Computed values

HSE06+D3 predicts that NbS3-I [#2] has a theoretical minimum direct band gap of 1.476 eV. In the lab, NbS3 (type II, P21/m) shows a band gap of 0.38 eV (Peierls gap 2Δ of the charge-density-wave state).
DD-r2SCANH predicts that C6H12Cl2HgN4S3 [#2] has a theoretical minimum direct band gap of 4.775 eV.
DFT-HSE06 predicts that BiAlBa2O6 [#225] has a theoretical minimum direct band gap of 1.381 eV.
DFT-HSE06 predicts that TaAlSn2O6 [#148] (in the unit cell of Ge2AlTaO6) has a theoretical minimum direct band gap of 2.904 eV.
DFT-HSE06 predicts that BeSe2 [#58] (at a pressure of 2 GPa) has a theoretical minimum direct band gap of 1.288 eV.
r2SCANh predicts that ordered GaAs0.2Sb0.8 [#82] ((110) plane strained biaxially by +1.5%) has a theoretical minimum direct band gap of 0.593 eV. Experimentally, unstrained GaAs0.2Sb0.8 (alloy, F-43m) has a band gap of 0.68 eV (polycrystal, 300 K, optical).
DFT-HSE06 predicts that BaSiAs2O8 [C2/m] has a theoretical minimum direct band gap of 5.760 eV.
GFN1-xTB (tight binding) gives Pt2SnTiS8 [#12] (+1.6% [001] uniaxial strain, lateral dimensions fixed) a theoretical minimum direct band gap of 0.576 eV.
DFT (LDA) predicts that C13H10N4S5 [#5] (at a pressure of 1 GPa) has a theoretical minimum direct band gap of 0.419 eV.
HSE06+D3 gives Al2SeSCl2 [Pm] (+2.4% uniaxial strain along [010]) a theoretical minimum direct band gap of 4.572 eV, a median energy of optical transitions of 8.837 eV, an energy difference ΔE with respect to the unstrained lattice of 3.269 meV atom⁻¹ and a uniaxial tensile stress (negative in compression) of 1.692 GPa.
DFT-PBEsol gives CaZrN2 [R-3m] a theoretical minimum direct band gap of 0.982 eV.
optB86b-vdW predicts that C6H8N2O2 [#14] has a theoretical minimum direct band gap of 2.279 eV.
PBE0 predicts that BiLuO4 [#14] ([001] axis strained uniaxially by +0.5%) has a theoretical minimum direct band gap of 3.162 eV.
optB88-vdW predicts that Al2Se3S2 [#8] ([010] axis strained uniaxially by -1%) has a theoretical minimum direct band gap of 2.044 eV.
DFT-HSE06 predicts that CsY2TlTe4 [P-6m2] has a theoretical minimum direct band gap of 2.569 eV and a mh* (harmonic average over directions) of 0.629 m_e.
TASK gives PdCs2F3Br [#38] ((001) plane strained biaxially by -2.25%) a theoretical minimum direct band gap of 2.287 eV.
HSE06@PBE gives cubic PbCsCl3 [#221] a theoretical minimum direct band gap of 2.657 eV.
DFT-HSE06 predicts that Zn4O3Se [#121] has a theoretical minimum direct band gap of 1.877 eV.
TM gives HgGeS [#12] (in the unit cell of HgGeSe) a theoretical minimum direct band gap of 0.963 eV.
HSE06+D3 gives CI3F3Si [#12] (at a pressure of 3 GPa) a theoretical minimum direct band gap of 3.602 eV and a mh* (harmonic average over directions) of 1.294 m_e.
DD-RSH-CAM gives HgBrI [#36] (at a pressure of 4 GPa) a theoretical minimum direct band gap of 2.392 eV and a median energy of optical transitions of 6.325 eV. Experimentally, HgBrI (alloy, Cmc21) at ambient pressure has a band gap of 2.7 eV (approximate absorption edge from UV-vis diffuse reflectance).
M06-HF gives C6H4ClNO [P21] (at 1.5 GPa) a theoretical minimum direct band gap of 9.161 eV.
GW (G0W0 from r2SCAN) gives C5FeSe5 [#15] a theoretical minimum direct band gap of 2.854 eV.
DFT-PBEsol predicts that YbLaH2O4 [#6] (-2.4% equibiaxial strain in (100), other strain components zero) (remark: 4f levels left out) has a theoretical minimum direct band gap of 3.957 eV.